Simulation summary

In the lab, CsYCdSe3 (Cmcm) shows a = 4.239, b = 15.819, c = 11.064 Å (153 K, diffraction, on the paper's own axes). We ran HSE06 on CsYCdSe3 (Cmcm) and found that its cell parameter a is 4.283 Å, its lattice parameter b is 16.249 Å and its unit cell dimension c is 11.171 Å.
Experimentally, CsNO3 (P31) has a = 10.95, c = 7.8 Å (diffraction). We ran optB86b-vdW on CsNO3 (P31) and found that its cell parameter a is 10.819 Å and its unit cell dimension c is 7.660 Å.
When HfGeO4 (I41/a) is measured, a = 4.849 Å (scheelite, X-ray diffraction). We ran PBE0 on scheelite HfGeO₄ and found that its cell parameter a is 4.852 Å and its unit cell dimension c is 10.509 Å.
Experimentally, MnPtGa (P63/mmc) has a = 4.328, c = 5.576 Å (diffraction). When Ni2In-type MnPtGa is calculated with optB86b-vdW, the cell parameter a is 4.321 Å and the unit cell dimension c is 5.471 Å.
When NiGa (Pm-3m) is measured, a = 2.879 Å (β, CsCl type). When β-NiGa is calculated with optB86b-vdW, the cell parameter a is 2.898 Å.
In the lab, KAl3(SO4)2(OH)6 (R-3m) shows a = 6.97 Å (alunite). We ran PBE on KAl₃(SO₄)₂(OH)₆ (#166) and found that its cell parameter a is 7.074 Å and its unit cell dimension c is 17.734 Å.
Measurements on GdPt2 (Fd-3m) find a = 7.635 Å (MgCu2 type, X-ray diffraction). When C15 GdPt₂ is calculated with r2SCAN+D4, the cell parameter a is 7.654 Å.
In the lab, Y2Ti2O7 (Fd-3m) shows a = 10.09 Å (pyrochlore, X-ray diffraction). When pyrochlore Y₂Ti₂O₇ is calculated with revPBE, the cell parameter a is 10.217 Å.
We ran r2SCAN on BaV₂O₆·H₂O (#19) and found that its cell parameter a is 7.412 Å, its lattice parameter b is 9.024 Å and its unit cell dimension c is 9.834 Å.
Experimentally, HoAu2 (I4/mmm) has a = 3.677, c = 8.94 Å (diffraction). We ran PBE0 on HoAu2 (I4/mmm) and found that its cell parameter a is 3.701 Å and its unit cell dimension c is 8.991 Å.
As measured, MgI2 (P-3m1) has a = 4.14, c = 6.9 Å (CdI2 type). When CdI2-type MgI2 (P-3m1) is calculated with SCAN, the cell parameter a is 4.173 Å and the unit cell dimension c is 7.094 Å.
Experiment gives NbPt3 (P21/m) b = 5.537 Å (on the paper's own axes). We ran r2SCAN0 on beta-NbPt₃ and found that its cell parameter a is 4.864 Å, its lattice parameter b is 5.529 Å, its unit cell dimension c is 9.284 Å and its unit-cell angle β is 100.75 degrees.
Experimentally, Sm (R-3m) has a = 3.626, c = 26.18 Å (Sm type, rhombohedral, 298 K, hexagonal axes). When α-Sm (#166) is calculated with vdW-DF2, the cell parameter a is 3.723 Å and the unit cell dimension c is 26.864 Å.
Measurements on Ba2YTaO6 (Fm-3m) find a = 8.435 Å (diffraction). We ran r2SCAN on Ba2YTaO6 (Fm-3m) and found that its cell parameter a is 8.458 Å.
When LaPd2As2 (I4/mmm) is calculated with B3LYP, the cell parameter a is 4.464 Å and the unit cell dimension c is 10.335 Å.
As measured, Zn3P2 (P42/nmc) has a = 8.12 Å (tP40). We ran HSE06 on α-Zn₃P₂ (#137) and found that its cell parameter a is 8.097 Å and its unit cell dimension c is 11.409 Å.